Q: What does DFT (r2SCAN) give for MgAgAs-type PdYbSb?
A: The average volume per atom is 24 Å³/atom.
Experiment gives it a volume of 22.58 Å³/atom (diffraction).

Task: estimate the hybrid DFT (HSE06) result for orthorhombic YSeS (Pmmm) ((1,1) superlattice).
Answer: calculated E_gap 1.0 eV

Q: What does MS2 give for Ti2SeS (P-6m2) (1 + 1 superlattice)?
A: The average volume per atom is 16 Å³/atom.

Task: estimate the MACE-MPA-0 (machine-learned potential) result for tetragonal Ni2PdFe (P4/mmm).
Answer: elastic constant C44 123.5 GPa, Poisson's ratio (Hill) 0.291, isotropic aggregate VP 5.741 km s⁻¹, transverse wave speed cT in a polycrystalline solid 3.117 km s⁻¹ and Debye temperature derived from elastic moduli 446.4 K

Q: What does r2SCAN-L give for rhombohedral In2CuNi5 (R-3m) (remark: doubtful: it includes the strain energy of another functional's geometry)?
A: The formation enthalpy is 0.0 eV atom⁻¹.

Q: What does PET-MAD-S 1.6 (machine-learned potential) give for rhombohedral Cd2Zn2Ca2Ba (R-3m)?
A: The formation enthalpy is -0.3 eV atom⁻¹.

Q: What does DFT-PBEsol give for TiHfCN (C2/m)?
A: The electronic density of states near the Fermi level (within about 0.4 eV) is 0.296 states/eV per atom.

Q: What does OFR2 give for monoclinic Ir4PdV (C2/m)?
A: The electronic density of states near the Fermi level (within about 0.4 eV) is 1.047 states/eV per atom.

Q: What does MACE-MPA-0 (machine-learned potential) give for rhombohedral ZnNi2IrSc2Hf2 (R-3m) ((2,2) superlattice)?
A: The average volume per atom is 17 Å³/atom.

Task: estimate the DFT (r2SCAN) result for a sheet of BiHfTe (two monolayers stacked with a 180° twist, tellurium above hafnium).
Answer: electronic density of states near the Fermi level (within about 0.2 eV) 0.433 states/eV per atom

Q: What does MACE-MPA-0 (machine-learned potential) give for Nb2Ir3Ru3 (P-3m1) (2 + 2 superlattice)?
A: The formation enthalpy is -0.4 eV atom⁻¹.

Task: estimate the DFT (LDA) result for LiCo2Si (Fm-3m).
Answer: electronic density of states near the Fermi level (within about 0.4 eV) 0.726 states/eV per atom, Voigt–Reuss–Hill shear modulus 131.4 GPa, Young's modulus (Voigt–Reuss–Hill average) 324.7 GPa, elastic constant C11 353.5 GPa, elastic constant C12 130.4 GPa and elastic constant C44 146.6 GPa

Q: What does DFT-PBEsol give for tetragonal Ru3WTa4 (P4/mmm)?
A: The electronic density of states near the Fermi level (within about 0.4 eV) is 0.870 states/eV per atom, the Voigt–Reuss–Hill shear modulus is 68.78 GPa, the Young's modulus (Voigt–Reuss–Hill average) is 190.2 GPa, the elastic constant C11 is 327.0 GPa, the elastic constant C12 is 286.2 GPa and the elastic constant C13 is 199.0 GPa.

Task: estimate the DFT-PBEsol result for triclinic LaBrClI (P-1) ((2,2) superlattice).
Answer: formation enthalpy -2.2 eV atom⁻¹

Q: What does DFT-PBEsol give for hcp indium?
A: The electronic density of states near the Fermi level (within about 0.4 eV) is 0.468 states/eV per atom.

Task: estimate the DFT (r2SCAN) result for 2H-aluminum nitride.
Answer: CBM effective mass 0.31 m_0

Q: What does SevenNet-0 (machine-learned potential) give for hexagonal Ga2Ti4GeC (P-6m2) ((2,2) superlattice)?
A: The formation enthalpy is -0.7 eV atom⁻¹.

Q: What does DFT-PBEsol give for CsKBa2Sb2 (P-6m2) (2 + 2 superlattice)?
A: The Debye temperature derived from elastic moduli is 171.6 K.

Task: estimate the LMBJ result for triclinic AgLi3H4Se2S2 (P1) ((1,1) superlattice).
Answer: CBM effective mass 0.61 m_0

Q: What does DFT-PBEsol give for orthorhombic PtCoRuTa (Pmmm)?
A: The calculated E_gap is 0.0 eV.

Q: What does SevenNet-l3i5 (machine-learned potential) give for tetragonal titanium orthosilicate (I4_1/amd)?
A: The average volume per atom is 10 Å³/atom.

Task: estimate the DFT-PBEsol result for tetragonal barium peroxide (remark: doubtful: it relaxed to a cell whose proportions differ from the given one's by over 8%).
Answer: average volume per atom 16 Å³/atom
Experimentally, it has a volume of 16.52 Å³/atom (diffraction).

Q: What does optPBE-vdW give for L12 GaPt3 (Pm-3m)?
A: The electronic density of states near the Fermi level (within about 0.4 eV) is 0.600 states/eV per atom.

Task: estimate the DFT-PBEsol result for hexagonal Bi2CuPtBa2 (P-6m2).
Answer: average volume per atom 30 Å³/atom